Simulation summary

Calculations on a two-dimensional (2D) nanosheet of KBiCl4 with HSE06@PBE yield an EA of 4.40 eV. With PBE+D3(BJ), we obtain for a sheet of Sb2SSeI2 (+3% biaxial strain in its plane) (remark: doubtful) a directionally averaged hole effective mass (harmonic mean) of 5.614 mₑ. With r²SCAN+rVV10, we obtain for Sb3AsSe3 (R3m) (under uniaxial strain of +1.2% in the [1-100] direction) (remark: doubtful) a m_e* of 1.20 mₑ. With r²SCAN, we obtain for TiTa (Cmmm) a density of states at the Fermi level of 1.701 states/eV per atom and an average band velocity magnitude at E_F of 3.603 10⁵ m/s. Calculations on SnGe3 (P3m1) with MACE-MPA-0 (machine-learned potential) yield an average volume per atom of 26.2 A^3/atom. Calculations on ordered Mg0.75Zn0.25O (Imm2) (+2% axial strain along [100] at fixed cross-section) with GGA-PBEsol yield a directionally averaged hole effective mass (harmonic mean) of 1.849 mₑ, an E(ε) − E(0) of 2.432 meV atom⁻¹ and a uniaxial stress (tension positive) of 3.417 GPa. With MEAM (force field), we obtain for Fe4Ni3 (Immm) an average volume per atom of 11.6 A^3/atom. Calculations on NaCrO2 (C2/m) ((001)-plane biaxial strain: -4.5%) with GGA-PBEsol yield a net magnetic moment μ of 0.00 μB per atom. With GGA-PBEsol, we obtain for Mn3Fe3Ge2 (R-3m) (remark: doubtful) an average volume per atom of 11.2 A^3/atom. Calculations on MgMnSeTe (Pm) with GGA-PBEsol yield a formation energy from the elements of -0.54 eV per atom. With LDA, we obtain for 24R-SiC ((0001)-plane biaxial strain: +2.4%) (remark: doubtful) an E(ε) − E(0) of 21.18 meV atom⁻¹. Calculations on PbAl2SnO6 (P-3m1) (on the lattice of PbAl2GeO6) with LDA yield a density of states N(E) averaged over approximately E_F ± 0.2 eV of 0.098 states/eV per atom. Calculations on W2SSe3 (P3m1) with LDA yield an average volume per atom of 18.9 A^3/atom. With LDA, we obtain for ZnCdHg2S2Te2 (P3m1) ((0001)-plane biaxial strain: -2%) a unit-cell parameter a of 4.164 Å, a cell parameter along the c axis of 28.36 Å, a theoretical density of 7.005 g/cm³, a mean nearest-neighbour (NN) spacing of 2.489 Å, a shortest center-to-vertex distance in the S coordination polyhedron of 2.288 Å and a first-shell S bond distance (max.) of 2.557 Å. Calculations on L12 Fe3Ni with GGA-PBE yield a density of states N(E) averaged over approximately E_F ± 0.2 eV of 1.213 states/eV per atom, a spin polarization around the Fermi energy of -59.42 % and a highest spin magnetic moment among all atomic sites of 2.553 μ_B. Calculations on MgZnSn2O6 (R3) with GGA-PBEsol yield a m_e* of 0.24 mₑ. Calculations on antifluorite Mg2Ge (Fm-3m) (cell parameters taken from Mg2Si) with r²SCAN yield a bulk modulus B of 60 GPa. Experimentally, unstrained Mg2Ge (Fm-3m) has a bulk modulus of 54.6 GPa (single crystal, from measured single-crystal elastic constants). Calculations on Ba2ZrTiO6 (P4mm) (under uniaxial strain of -2% in the [100] direction) with rigid-ion Morse (force field) (remark: doubtful; without LO-TO splitting) yield a top zone-centre optical mode of 827 cm-1. Calculations on ZrSi2O6 (C222) with GGA-PBEsol yield a theoretical E_gap of 5.05 eV. With rev-vdW-DF2, we obtain for GeBr4 (P-43m) (remark: doubtful) a m_e* of 0.48 mₑ. With GGA-PBE, we obtain for rock-salt SnTe (Fm-3m) a Hill shear modulus of 27.39 GPa, a Hill-averaged Young's modulus of 67.15 GPa, an elastic tensor component C11 of 116.1 GPa, an elastic tensor component C12 of 3.16 GPa, an elastic tensor component C44 of 16.10 GPa and a Poisson's ratio ν_H in the Hill approximation of 0.226. Experimentally, it has a shear modulus of 20.8 GPa (isotropic average of measured elastic constants), a Young's modulus of 51.2 GPa (ultrasonic pulse echo), a C11 of 112.5 GPa (298 K), a C12 of 2.1 GPa (298 K), a C44 of 9.69 GPa (298 K) and a Poisson's ratio of 0.267 (isotropic average of measured elastic constants). With GGA-PBE, we obtain for Al3NP2 (P3m1) ((0001)-plane biaxial strain: +1.5%) a theoretical E_gap of 0.19 eV. With PET-OMat-S (machine-learned potential), we obtain for Ag3Au3Sn2 (R3m) a minimum optical phonon frequency ω_min at the Γ point (imaginary modes negative) of 21.53 cm-1. Calculations on rhombohedral BiFeO3 (R3c) (at 20 GPa) with GGA-PBE yield a unit-cell parameter a of 5.470 Å, a cell parameter along the c axis of 12.88 Å, a theoretical density of 9.343 g/cm³, a mean nearest-neighbour (NN) spacing of 2.001 Å, a shortest center-to-vertex distance in the O coordination polyhedron of 1.916 Å and a first-shell O bond distance (max.) of 2.345 Å. In the lab, BiFeO3 (rhombohedral R3c) at ambient pressure shows a density of 8.33 g/cm³ (powder, X-ray density, XRD Rietveld). In the lab, BiFeO3 (rhombohedrally distorted perovskite, R3c) at ambient pressure shows a = 3.965 Å (300 K). With GGA-PBEsol, we obtain for ZrN (Fm-3m) (cell parameters taken from TiN) a bulk modulus B of 669 GPa. When unstrained ZrN (cubic rocksalt, Fm-3m) is measured, the bulk modulus is 249 GPa. Calculations on CaLa2Sc (P-3m1) with PET-OMAD-S (machine-learned potential) yield an elastic tensor component C44 of 5.95 GPa and a Poisson's ratio ν_H in the Hill approximation of 0.424. With HSE, we obtain for BeY2As2Te (P-6m2) (cell parameters taken from BeLa2As2Te) a theoretical lowest direct band-gap energy E_dir of 2.233 eV. Calculations on Fe3Ni5Pt8 (Amm2) with PET-OMat-S (machine-learned potential) yield an average volume per atom of 13.2 A^3/atom. With LAK, we obtain for InSbSe3 (Immm) a density of states N(E) averaged over approximately E_F ± 0.2 eV of 0.327 states/eV per atom. Calculations on ScIn3O6 (R3) ((0001)-plane biaxial strain: +1.6%) with GGA-PBE yield an E(ε) − E(0) of 5.955 meV atom⁻¹ and a direction-averaged in-plane stress σ_ip (positive for tension) of 4.717 GPa. Calculations on Sb4S3Se3 (P21/m) (-1% biaxial strain in the (001) plane) with r²SCAN+D3(BJ) yield a theoretical E_gap of 1.02 eV. In the lab, Sb4S3Se3 (alloy, Pnma) shows a band gap of 1.33 eV (nanostructure, optical absorption). With HSE06@PBE, we obtain for ordered Mg0.75Cd0.25O (Pm-3m) ((001)-plane biaxial strain: +1%) a theoretical lowest direct band-gap energy E_dir of 4.638 eV.